Task: estimate the PET-OMATPES (a learned potential that was trained on r²SCAN), at its own relaxed structure and not DFT's result for chalcocyanite (CuSO4).
Answer: heat of formation -1.21 eV per atom
In the lab, CuSO4 (Pnma) shows a formation enthalpy of -184.36 kcal/mol (chalcocyanite).

Task: estimate the B3LYP result for rock-salt ZrN.
Answer: lattice parameter a 4.609 angstrom
Experiment gives ZrN (Fm-3m) a = 4.578 Å.

Q: What does B3LYP give for K3B6O10Br in R3m?
A: The heat of formation is -2.57 eV per atom.

Task: estimate the r²SCAN0 result for Heusler Rh2MnGe.
Answer: magnetic moment 1.27 Bohr magnetons per atom
When it is measured, the saturation moment per atom is 1.16 μB (L2_1 Heusler).

Q: What does HSE06+D3 give for monoclinic ZrO2 in P21/c?
A: The effective isotropic shear modulus μ is 98.8 GPa, the E (polycrystalline average) is 249 GPa, the polycrystalline Poisson's ratio ν is 0.260, the elastic modulus C11 is 316 GPa, the elastic modulus C12 is 177 GPa and the elastic modulus C13 is 72.5 GPa.
When ZrO2 (P21/c) is measured, the shear modulus is 96.3 GPa (monoclinic, polycrystal, 298 K), the Young's modulus is 240 GPa (monoclinic, ceramic) and the Poisson's ratio is 0.3 (monoclinic, ceramic).

Q: What does G₀W₀@HSE06 give for inverse spinel MgIn2S4 in Imma (r2SCAN-optimized structure)?
A: The calculated bandgap is 2.44 eV.

Task: estimate the DD-r²SCANH with spin-orbit coupling result for marcasite-type RuAs2 in Pnnm (r2SCAN-optimized structure).
Answer: calculated minimum direct band gap 1.22 eV

Q: What does an optimally tuned hybrid with spin-orbit coupling give for rock-salt CsF in Fm-3m (r2SCAN-optimized structure)?
A: The calculated minimum direct band gap is 10.01 eV.

Task: estimate the revTPSS result for CuSO4·5H2O in P-1.
Answer: magnetic moment 0.05 Bohr magnetons per atom

Task: estimate the PET-OMat, Reuss's bound at 300 K, on a structure that the potential relaxed and DFT didn't result for chalcopyrite ZnSiP2.
Answer: B0 81 GPa
In the lab, it shows a bulk modulus of 97.5 GPa (powder).

Task: estimate the vdW-DF2 result for α-CsCl in Pm-3m.
Answer: heat of formation -2.25 eV per atom
In experiments on it, the formation enthalpy is -443 kJ/mol (298 K).

Q: What does r²SCAN+rVV10, corrected for spin-orbit coupling give for alpha-Ta2C in P-3m1?
A: The heat of formation is -0.73 eV per atom.
Experiment gives Ta2C (P-3m1) a formation enthalpy of -203 kJ/mol (298 K).